VMoO5 (vanadyl molybdate) (space group P4/n) | MS2 | formation energy: -2.19 eV per atom
rhombohedral Sb (space group R-3m) | optB86b-vdW | elastic constant C33: 44.9 GPa | elastic constant C44: 35.9 GPa | elastic constant C66: 36.7 GPa [experiment: C33 44.5 GPa (single crystal, 298 K), C44 39.5 GPa (single crystal, 298 K), C66 34.2 GPa (single crystal, 298 K)]
Cs2MgGe3Se8 (space group P212121) | vdW-DF2 | formation energy: -0.75 eV per atom
Ga2SnGeS6 (space group Fdd2) | AM05 | lattice constant a: 7.221 Å | lattice constant b: 45.090 Å | lattice constant c: 11.978 Å [experiment: a = 7.229, b = 45.366, c = 11.607 Å (298 K, diffraction, on the paper's own axes)]
Mg3Al2Si3O12 (space group Ia-3d) | PBE+D3 (remark: the highest of several) | LO phonon at Γ: 1026 cm⁻¹
cubic lead fluoride | vdW-DF3-opt2 | elastic constant C33: 108 GPa | elastic constant C44: 21.4 GPa | elastic constant C66: 21.4 GPa [experiment: C44 24.54 GPa (cubic, single crystal, 300 K)]
Cu3Au-type HfRh3 | MS2 | volume: 14.8 Å³ per atom [experiment: volume 14.96 Å³/atom (diffraction)]
CsAg5Te3 (space group P42/mnm), geometry from r2SCAN plus rVV10 nonlocal correlation | mTASK | theoretical least direct gap: 0.58 eV
hexagonal CrH (space group P63/mmc) | AM05 | elastic constant C33: 513 GPa | elastic constant C44: 213 GPa | elastic constant C66: 147 GPa
Cd2SnO4 (cadmium stannate) (space group Pbam) | r2SCAN+D3 | lattice constant a: 5.574 Å | lattice constant b: 9.883 Å | lattice constant c: 3.190 Å [experiment: a = 5.546, b = 9.888, c = 3.193 Å (diffraction, on the paper's own axes)]
CdI2-type titanium dichloride (space group P-3m1) | HSEsol | theoretical least direct gap: 2.53 eV
Pd2Al (space group Pnma) | HSE06 | volume: 14.4 Å³ per atom
stibnite Sb2S3 (space group Pnma) | B3LYP (remark: from a calculation that gave no moduli) | elastic constant C11: 5.1 GPa | elastic constant C12: 3.9 GPa | elastic constant C13: 3.1 GPa | elastic constant C33: 14.1 GPa | elastic constant C44: 13.7 GPa | elastic constant C66: -1.9 GPa
half-Heusler TiNiSb | B3LYP (remark: in its own antiferromagnetic order) | net magnetic moment: 0.00 μB per atom
YbIn3 (space group Pm-3m) | rev-vdW-DF2 | lattice constant a: 4.613 Å [experiment: a = 4.611 Å (diffraction)]
LaAu (space group Pnma) | revTPSS | formation energy: -0.72 eV per atom